formula; space group; system; method; theoretical band gap [eV]; experiment
Bi1 Fe2 La1 O6; #146; ferromagnetic configuration; HSE03; 2.08; Bi1 Fe2 La1 O6 (orthorhombic perovskite, Pnma): band gap = 2.17 eV (ceramic, UV-Vis-NIR diffuse reflectance)
Bi6 Pb1 S10; #166; -; PBE+D3(BJ); 0.56; -